DFT results

Task: estimate the PBE result for monoclinic HfTiO<sub>4</sub> (P2<sub>1</sub>/m).
Answer: computed width of the largest electronic gap close to E<sub>F</sub> 3.526 eV and computed highest occupied to lowest unoccupied eigenvalue gap 3.526 eV
Experimentally, HfTiO4 (orthorhombic, Pbcn) has an optical gap of 3.42 eV (film, annealed, indirect allowed transition, XPS Hf:Ti 0.38:0.62, optical absorption).

Q: What does PBEsol give for rhombohedral Li<sub>8</sub>HfO<sub>6</sub> (R-3)?
A: The computed width of the largest electronic gap close to E<sub>F</sub> is 5.442 eV and the computed highest occupied to lowest unoccupied eigenvalue gap is 5.442 eV.

Task: estimate the PBE+D3(BJ) result for an antimony-for-tellurium substitution in trigonal Mo<sub>2</sub>Se<sub>3</sub>Te (P3m1) (site fraction 1/4).
Answer: computed width of the largest electronic gap close to E<sub>F</sub> 0.519 eV and computed highest occupied to lowest unoccupied eigenvalue gap 0.000 eV
When Mo2Se3Te (alloy, P63/mmc) is measured, the optical gap is 1.42 eV (1 layer, photoluminescence peak).

Q: What does HSE06@PBE give for cubic ZnO (F-43m)?
A: The computed width of the largest electronic gap close to E<sub>F</sub> is 2.456 eV and the computed highest occupied to lowest unoccupied eigenvalue gap is 2.456 eV.
In experiments on it, the band gap is 3.27 eV (zinc blende).